Simulation summary

Calculations on La3CuSnSe7 (#173) (+2% biaxial strain in the (0001) plane, other dimensions held) with PBEsol0 yield a calculated bandgap energy of 3.00 eV.

Calculations on HCl (#221) (at 1.5 GPa) with TASK yield a calculated bandgap energy of 0.00 eV.

Calculations on NiO (#166) (+0.75% uniaxial strain along [1-100]) with hybrid DFT (HSE06) (remark: doubtful: the k-points may have missed a band edge, or a crossing of bands) yield a calculated bandgap energy of 4.68 eV. When unstrained NiO (R-3m) is measured, the band gap is 4.0 eV (powder, O K-edge x-ray emission and absorption).

With HSE06@PBE, we obtain for β-SnSe (-1% uniaxial strain along [001]) a calculated bandgap energy of 0.44 eV. In the lab, unstrained SnSe (orthorhombic distorted rock salt) shows a band gap of 0.9 eV (300 K, indirect).

Calculations on Ba2PbWO6 (#12) with DD-r²SCANH yield a calculated bandgap energy of 3.40 eV.

Calculations on Ba2OTe (#129) (-3% biaxial strain in the (001) plane, other dimensions held) with GAM yield a calculated bandgap energy of 1.89 eV. When unstrained Ba2OTe (P4/nmm) is measured, the band gap is 2.93 eV (single crystal, optical absorption edge).

Calculations on BiWN3 (#161) with DFT (r2SCAN) yield a calculated bandgap energy of 1.33 eV.

With hybrid DFT (HSE06), we obtain for YIrAgAl5 (#12) (+2% uniaxial strain along [010]) a calculated bandgap energy of 0.00 eV.